DFT results

crystal & symmetry & case & method & result & measured \\
\hline
Zr$_{2}$CP & P$\bar{3}$m1 & - & r²SCAN & K$_{0}$ 171 GPa & - \\
GaAs & - & uniaxially strained by -0.5% along [110] & WC & volume per atom 23.2 Å³/atom & unstrained GaAs (F-43m): volume = 22.59 Å³/atom (diffraction) \\
NaLi$_{2}$Sb & Fm$\bar{3}$m & - & LDA & theoretical bandgap 0.65 eV & - \\
ZrWN & P3m1 & - & MACE-MPA-0 (machine-learned potential) & K$_{0}$ 197 GPa & - \\